Rb3Na6SbAs2O12 in I222 by DFT-PBEsol -> average volume per atom 16.2 Å3/atom
ThNF in R-3m, (10-10) surface, 5.7 Å film by r2SCAN+SOC -> ionisation energy 3.79 eV
orthorhombic IrMoO5 in Amm2, orthorhombic, Ir-site Al (Al_{Ir}), 1 in 4 by DFT (LDA) (remark: doubtful) -> electronic DOS in a window of about ±0.4 eV centered on the Fermi energy 0.323 states/eV per atom
NdSF in P4/nmm, (001) surface, 13.6 Å film by DFT-r2SCAN (remark: doubtful: the cell isn't fully relaxed) -> largest single-site spin moment (m_max) 2.992 μ_B
trigonal In3PSb2 in P-3m1, trigonal, neutral interstitial In (In_{i}), 24-atom cell, from the pure elements by DFT-PBEsol -> E_form 1.14 eV
V in Im-3m, (001) surface, 8.9 Å film by PET-OMat-S (machine-learned potential) -> surface energy γ 2.41 J/m2 [measured: V (bcc, Im-3m): mean surface energy 2.5 J/m²]
tetragonal Ca4MgGa3 in P4/mmm, tetragonal, neutral Ga-site vacancy (V_{Ga}) (site 2 of 3), 32-atom cell by DFT-r2SCAN -> electronic DOS in a window of about ±0.4 eV centered on the Fermi energy 0.475 states/eV per atom
(110)-oriented CsCl-type YAl surface, 10.1 Å film by DFT-r2SCAN -> surface energy γ 1.14 J/m2
(110)-oriented tetragonal ScAg8 surface in I4/mmm, tetragonal, 18.3 Å film by HISS (remark: doubtful: it includes the strain energy of another functional's geometry) -> surface energy γ 0.83 J/m2
pyrite-type stannic oxide, Sn-site Pd (Pd_{Sn}), 1 in 8 by DFT (LDA) (remark: doubtful: it includes the strain energy of another functional's geometry) -> ΔE_sub 4.23 eV
monoclinic ordered YNiAl0.5Ga1.5 in Cm, monoclinic by DFT-HSE06 -> calculated band gap Eg 0.00 eV
HfIrCuAl in F-43m, (110) surface, 4.4 Å film by r2SCAN-L -> electronic DOS in a window of about ±0.2 eV centered on the Fermi energy 0.964 states/eV per atom
Au2Ag5Zn4 in C2/m by DFT-r2SCAN -> cell length a 9.135 Å, b-axis lattice constant 4.094 Å, lattice parameter c 9.661 Å
orthorhombic Hf5ZrSi3 in Amm2, orthorhombic by PET-MAD-S 1.6 (machine-learned potential) -> formation enthalpy -0.72 eV/atom
(010)-oriented orthorhombic Hf6In5Sb surface in Cmmm, orthorhombic, 6.6 Å film by DFT-r2SCAN -> electronic DOS in a window of about ±0.2 eV centered on the Fermi energy 0.828 states/eV per atom
monoclinic Ba4NiSbO8 in P2/m, monoclinic, Ba-site Sr (Sr_{Ba}) (site 2 of 2), 1 in 8 by CAM-B3LYP (remark: doubtful) -> calculated maximum bandgap in the neighbourhood of the Fermi energy 4.532 eV
(11-20)-oriented hexagonal Co2PdNi surface in P-6m2, hexagonal, 5.1 Å film by DFT-PBEsol -> WF 4.62 eV
rhombohedral Sr6Ga5N in R-3c, rhombohedral by DFT-r2SCAN -> cell length a 7.547 Å, lattice parameter c 40.29 Å [measured: a = 7.58, c = 40.413 Å (trigonal)]
HfZr3CN3 in P4mm by r2SCAN+SOC -> electronic DOS in a window of about ±0.4 eV centered on the Fermi energy 0.284 states/eV per atom
monoclinic NaC2O2 in P21/c, monoclinic, neutral C-site vacancy (V_{C}) (site 1 of 2), 40-atom cell by HISS -> calculated maximum bandgap in the neighbourhood of the Fermi energy 3.293 eV, calculated E_LUMO − E_HOMO 3.293 eV
WMoGe4 in P4/mmm, (110) surface, 4.7 Å film by vdW-DF3-opt1 (remark: doubtful: it includes the strain energy of another functional's geometry) -> surface energy γ 1.78 J/m2
monoclinic Fe2CoNi in Cm, monoclinic, neutral Ni-site vacancy (V_{Ni}), 36-atom cell by DFT-r2SCAN (remark: doubtful: the cells may differ in a second way, such as a distortion that only some of them made, so their differences needn't come from the stated change) -> electronic DOS in a window of about ±0.4 eV centered on the Fermi energy 0.782 states/eV per atom, spin polarization P close to the Fermi level -63.81 %, total spin moment per cell 72.75 μ_B
orthorhombic barium gallate in Ama2, orthorhombic, Ga-site Ge (Ge_{Ga}), 1 in 12 by DFT-HSE06 (remark: doubtful: it includes the strain energy of another functional's geometry) -> ΔE_sub 2.46 eV
GaSb in I-4m2, (100) surface, 10.9 Å film by DFT-r2SCAN -> average nearest-neighbor distance ⟨dNN⟩ 2.883 Å, height difference between the highest and lowest nuclei in the film 9.546 Å, shortest interatomic contact 2.881 Å
monoclinic ordered In0.125Al0.875P0.375As0.625 in Cm, monoclinic, neutral P-site vacancy (V_{P}) (next to 2 Al and 2 In), 48-atom cell by DFT-HSE06 (remark: doubtful: the run may have ended in a false, metastable or unconverged electronic or spin state) -> calculated maximum bandgap in the neighbourhood of the Fermi energy 1.356 eV, calculated E_LUMO − E_HOMO 0.000 eV, total spin moment per cell 0.000 μ_B, largest single-site spin moment (m_max) 0.000 μ_B
TiV2C2 in Immm by DFT-PBEsol -> average volume per atom 10.8 Å3/atom
C40 tantalum digermanide by DFT-r2SCAN -> average volume per atom 16.0 Å3/atom [measured: volume 15.79 Å³/atom (diffraction)]
orthorhombic Li3CdTi4Al4Ga4 in Fmm2, orthorhombic by DFT-PBEsol -> electronic DOS in a window of about ±0.4 eV centered on the Fermi energy 0.408 states/eV per atom, mixing enthalpy with respect to Pmm2 CdTiAlGa and Pmm2 LiTiAlGa 7.348 meV per atom
CaF2-type platinum dialuminide, Al-site Zn (Zn_{Al}), 1 in 16 by PET-OMAD-S (machine-learned potential) -> ΔE_sub 0.85 eV
monoclinic ordered In0.75Ga0.25Te0.5Se0.5 in Pm, monoclinic, 2D slab, 2 layers by r2SCAN+D3(BJ) (remark: doubtful) -> electron affinity (EA) 4.42 eV
Co2CuAl3 in P4/mmm, (110) surface, 10.0 Å film by DFT-PBEsol -> electronic DOS in a window of about ±0.2 eV centered on the Fermi energy 0.498 states/eV per atom, spin polarization P close to the Fermi level -11.04 %, largest single-site spin moment (m_max) 0.605 μ_B
orthorhombic Pd5Te in Cmmm, orthorhombic by DFT-PBEsol -> electronic DOS in a window of about ±0.2 eV centered on the Fermi energy 0.712 states/eV per atom, Voigt–Reuss–Hill shear modulus 40.33 GPa, Hill Young's modulus EH 112.5 GPa, polycrystalline Poisson's ratio ν (Hill average) 0.395, polycrystalline longitudinal elastic wave velocity vl 4.451 km/s, speed of sound (shear waves, polycrystal) 1.854 km/s